[DFT-PBEsol] SiGe (Cm), neutral Si vacancy (site 5 of 5), 30-atom cell: theoretical energy separation between the highest filled and lowest empty states = 0.000 eV
[DFT-PBE] Ba3SrF4Cl4 (I4mm): harmonic average of the effective mass of holes over crystal directions = 1.798 m_0, Voigt–Reuss–Hill shear modulus = 18.18 GPa, Young's modulus E in the Hill approximation = 47.65 GPa, highest zone-center phonon frequency of the computed cell = 287.4 cm^-1, formation energy referenced to the P4/nmm phases of SrFCl and BaFCl = 7.345 meV/atom, Poisson's ratio (Voigt–Reuss–Hill average) = 0.311
[AM05] AgAuPdSn(100) (Pmn21), film thickness 4.7 Å: work function = 4.4 eV
[DFT-HSE06] cubic rubidium borohydride(001) (F-43m), film thickness 10.4 Å: IP = 7.5 eV
[DFT-r2SCAN] Sc2InAl2N5 (Cm), neutral Al vacancy (6-fold site), 30-atom cell (remark: doubtful: the moment doesn't fit the electron count, so bands are partly filled on this k-mesh): total spin magnetic moment of the cell = 2.348 Bohr magnetons, highest spin moment of any atom = 0.252 Bohr magnetons
[PET-OMAD-S (machine-learned potential)] CsBaSb4 (Pm), neutral B in an interstitial position, 36-atom supercell, referenced to the pure elements (remark: doubtful): formation enthalpy = 1.9 eV
[HSE06@PBE] In2SeS (P63mc): theoretical minimum direct band gap = 1.219 eV
[DFT-PBE] NaCl-type cesium iodide(001), film thickness 11.7 Å: surface energy γ = 0.1 J/m2
[PBE+D3] thortveitite-type cadmium pyroarsenate(110), film thickness 5.5 Å (remark: doubtful: the cell's symmetry or starting geometry may have kept it from a lower structure): IP = 7.5 eV
[PET-OMAD-S (machine-learned potential)] HfV3 (Cmmm), (100) surface, 9.2 Å film: surface energy γ = 2.1 J/m2
[rVV10] VSnS4 (C2/m), freestanding sheet, 2-layer slab (remark: doubtful: the cells may differ in a second way, such as a distortion that only some of them made, so their differences needn't come from the stated change): work function = 6.2 eV
[rVV10] wurtzite CdSe (P63mc), (10-10) surface, 7.4 Å film: conduction band minimum below the vacuum level = 4.4 eV [lab value: CdSe (hexagonal, P63mc): electron affinity 4.95 eV]
[revTPSS] 2H-WSSe, freestanding sheet, 4-layer slab (remark: doubtful: the smearing may have much effect on the result): IP = 3.4 eV
[DFT-r2SCAN] 1T-tin diselenide, freestanding sheet, 3-layer slab: IP = 6.2 eV
[DFT-PBEsol] TaGeSi(0001) (P3212), film thickness 11.1 Å: work function = 4.3 eV
[DFT-PBE] Ca2AsCl (P3m1) (remark: doubtful): m_e* = 0.32 m_0
[DFT (LDA)] VPtSi(110) (F-43m), film thickness 10.2 Å: density of states within about 0.2 eV of the Fermi energy = 0.839 states/eV per atom, spin polarization around the Fermi energy = 9.18 %, highest spin moment of any atom = 1.226 Bohr magnetons
[SevenNet-0 (machine-learned potential)] KMo3Te3 (P63/m), (0001) surface, 6.8 Å film: surface energy γ = 0.6 J/m2
[DFT (LDA)] CrSiTe3 (R-3), Sb substituting for Si, 1 in 6 (remark: doubtful: the moment doesn't fit the electron count, so bands are partly filled on this k-mesh): total spin magnetic moment of the cell = 17.88 Bohr magnetons, highest spin moment of any atom = 3.520 Bohr magnetons
[DFT-PBEsol] Si2CGe (P3m1): density of states within about 0.4 eV of the Fermi energy = 0.179 states/eV per atom
[vdW-DF2] wurtzite ZnS (P63mc), (11-20) surface, 5.8 Å film: conduction band minimum below the vacuum level = 4.1 eV [lab value: ZnS (phase not stated): electron affinity 3.8 eV]
[DFT (LDA)] TaWO4 (Cmmm) (remark: doubtful: it includes the strain energy of another functional's geometry): ΔE_f = -2.6 eV/atom
[vdW-DF-cx] K2NiF4-type Ba2ZrO4(001), film thickness 13.4 Å: conduction band minimum below the vacuum level = 0.4 eV
[RPBE] NaLi2Ga3S3Se3 (P31m) (remark: doubtful: it includes the strain energy of another functional's geometry): ΔE_f = -0.8 eV/atom
[DFT (LDA)] rock-salt ScN (Fm-3m), (110) surface, 8.0 Å film: density of states within about 0.2 eV of the Fermi energy = 0.131 states/eV per atom
[SCAN] WSiC2 (P63mc), neutral native Si interstitial, 32-atom simulation cell: density of states within about 0.4 eV of the Fermi energy = 0.332 states/eV per atom
[DFT-PBE] Ga4TeS3Se2 (P1): ΔE_f = -0.6 eV/atom
[DFT-PBEsol] HfNi4As2, (001) thin film, thickness ≈ 8 Å, indices referred to the ordered cell, Pt substituted for the outermost Ni: theoretical VBM–CBM gap = 0.0 eV
[PBE+D3(BJ)] WS2 (P63/mmc): average volume per atom = 17 Å3/atom [lab value: volume 17.68 Å³/atom (diffraction)]
[DFT-PBE] Sn2GeSeTe2(11-20) (P3m1), film thickness 6.5 Å: conduction band minimum below the vacuum level = 4.2 eV
[DFT-PBE] LaY3P4(100) (I4/mmm), film thickness 11.6 Å: average nearest-neighbor distance = 2.816 Å, vertical distance between the film's topmost and bottommost nuclei = 8.892 Å, smallest interatomic separation = 2.747 Å
[PBEsol+D3] Ge2N2O(110) (Imm2), film thickness 11.8 Å: conduction band minimum below the vacuum level = 5.0 eV